Crystal & Symmetry & System & measured & Theory & Remark & Result \\
\hline
ordered MoS$_{1.75}$Se$_{0.25}$ & Cm, no. 8 & - & - & rVV10 & doubtful & electron band mass 0.68 m_0 \\
FrKF$_2$ & R$\bar{3}$m, no. 166 & -1.2% biaxial strain parallel to (0001) & - & DFT (r2SCAN) & - & E(ε) − E(0) 0.995 meV atom⁻¹; direction-averaged in-plane stress σ$_{ip}$ (positive for tension) -0.556 GPa \\
LaYAgZn & F$\bar{4}$3m, no. 216 & - & - & PET-OMat-S (machine-learned potential) & - & mean atomic volume 25.7 Å³ per atom \\
Rb2SnTeO6 & R3 & - & - & SevenNet-l3i5 (machine-learned potential) & - & mean atomic volume 17.6 Å³ per atom \\
Lu$_2$SbTe & C2/m, no. 12 & - & - & hybrid DFT (HSE06) & - & DOS within ~0.4 eV of E$_F$ 0.339 states/eV per atom; Γ-point frequency of the computational cell's topmost phonon branch 162.4 cm-1 \\
Heusler TiCo$_2$Al & - & +1.2% biaxial strain parallel to (001) & unstrained TiCo2Al (Fm-3m): ordered moment = 0.35 μB (for Co) & BLYP & - & DOS within ~0.2 eV of E$_F$ 0.446 states/eV per atom; mean carrier speed at the Fermi energy 3.016 10⁵ m/s; spin polarization near the Fermi level 84.61 %; maximum local spin moment 0.620 μ_B; E(ε) − E(0) 2.836 meV atom⁻¹; direction-averaged in-plane stress σ$_{ip}$ (positive for tension) 3.034 GPa \\
SrGa2S4 & I422 & - & - & optB88-vdW & - & hole eff. mass (directional harmonic avg.) 0.878 m_0; Γ-point frequency of the computational cell's topmost phonon branch 384.3 cm-1 \\
Cs$_2$PbZn$_2$S$_4$ & C2/m, no. 12 & - & - & DFT-PBEsol & - & lowest zone-center optical phonon frequency (negative if imaginary) 44.35 cm-1; relative permittivity ε$_r$ (electronic contribution, averaged over directions) 5.832; polarization-averaged long-wavelength refractive index 2.415 \\
LiNbRhIn & F$\bar{4}$3m, no. 216 & - & - & DFT (r2SCAN) & - & electron band mass 0.32 m_0 \\
CaO & P6$_3$/mmc, no. 194 & +1.5% biaxial strain parallel to (0001) & unstrained CaO (Fm-3m): highest zone-centre phonon = 295 cm⁻¹ (infrared dielectric response) & DFT-PBEsol & without LO-TO splitting & top zone-centre optical mode 511 cm-1 \\
ordered Sr$_{0.8}$Ba$_{0.2}$S & I4/mmm, no. 139 & - & - & WC & - & formation energy per atom -2.35 eV per atom \\
SrLu$_2$Se$_4$ & Fd$\bar{3}$m, no. 227 & - & - & DFT-PBEsol & - & static ε$_r$ 13.1 \\
ordered In$_{0.25}$Al$_{0.75}$Sb & Pmm2, no. 25 & [100] axis strained uniaxially by +0.8% & - & PBEsol+D3 & - & E(ε) − E(0) 0.449 meV atom⁻¹; uniaxial stress (tension positive) 0.590 GPa \\
alpha-TiAu & - & - & - & TPSS & doubtful: it includes the strain energy of another functional's geometry & formation energy per atom -0.44 eV per atom \\
PdInSn & P4$_2$/mmc, no. 131 & - & - & PET-MAD-S 1.6 (machine-learned potential) & - & lowest zone-center optical phonon frequency (negative if imaginary) 76.19 cm-1 \\
GaAl$_2$N$_3$ & Immm, no. 71 & [010] axis strained uniaxially by -0.8% & - & DFT (r2SCAN) & - & E(ε) − E(0) 0.596 meV atom⁻¹; uniaxial stress (tension positive) -2.666 GPa \\
Cu$_5$In & C2/m, no. 12 & +1.5% biaxial strain parallel to (001) & - & DFT (r2SCAN) & - & longest center-to-vertex distance in the Cu coordination polyhedron 2.965 Å; perpendicular strain ε$_⊥$ along the (001) normal -1.246 % \\
Ag$_2$CdGeTeSe$_3$ & Cm, no. 8 & - & - & DFT (r2SCAN) & - & formation energy per atom -0.32 eV per atom \\
ordered Cd$_{0.4}$Zn$_{0.6}$Se$_{0.6}$Te$_{0.4}$ & R3m, no. 160 & -0.5% biaxial strain parallel to (11$\bar{2}$0) & - & DFT (r2SCAN) & - & E(ε) − E(0) 0.399 meV atom⁻¹; direction-averaged in-plane stress σ$_{ip}$ (positive for tension) -0.468 GPa \\
CaLa$_2$ZrO$_6$ & R3, no. 146 & - & - & hybrid DFT (HSE06) & - & calculated lowest direct bandgap 6.206 eV \\
ScTiRh & P$\bar{6}$2m, no. 189 & - & - & hybrid DFT (HSE06) & - & bulk modulus B$_0$ 129 GPa \\
ZnYGaSn & Pmmm, no. 47 & - & - & DFT (r2SCAN) & doubtful & mean carrier speed at the Fermi energy 6.821 10⁵ m/s \\
PtNO$_2$F$_6$ & Cmmm, no. 65 & at a pressure of 1 GPa & - & DFT (LDA) & - & magnetic moment per atom 0.10 Bohr magnetons per atom \\
SrLuAgS$_3$ & Cmcm, no. 63 & - & - & DFT (r2SCAN) & - & density ρ 5.763 g/cm3; average nearest-neighbor distance ⟨d$_{NN}$⟩ 2.605 Å; unit-cell edge length a 3.999 Å; b 13.23 Å; unit-cell edge length c 10.16 Å; mean Ag–neighbor distance (4 nearest neighbors) 2.493 Å \\